DFT results

With PBEsol, we obtain for Ca3GeP (Pm-3m) a volume of 30.3 A^3/atom.
Calculations on NiSi2 (Fm-3m) (+3% biaxial strain in the (001) plane) with LDA yield a lowest Γ-point phonon frequency excluding acoustic modes (imaginary reported as negative) of 295.0 cm^-1.
With PBE+U, we obtain for V2CoP2O10 (P21/c) a lattice parameter along the a axis of 6.442 Å, a lattice parameter b of 7.450 Å, a c lattice constant of 7.372 Å and a conventional-cell β of 90.10 degrees. In experiments on it, a = 7.274, b = 7.28, c = 7.455 Å (single crystal, single-crystal X-ray diffraction, on the paper's own axes).
With PET-OMat-S (machine-learned potential), we obtain for CdAuSi8 (Cmmm) (remark: doubtful: it relaxed to a cell whose proportions differ from the given one's by over 8%) a lowest Γ-point phonon frequency excluding acoustic modes (imaginary reported as negative) of 40.90 cm^-1.